crystal; space group; case; theory; mean atomic volume [A^3/atom]; experiment
BeCd2ZnSe4; Pm; -0.75% biaxial strain in the (100) plane; revPBE; 25.5; -
low quartz (SiO2); -; (0001)-plane biaxial strain: +3.6%; r2SCAN+D4; 13.2; unstrained SiO2 (P3121): volume = 12.58 Å³/atom (diffraction)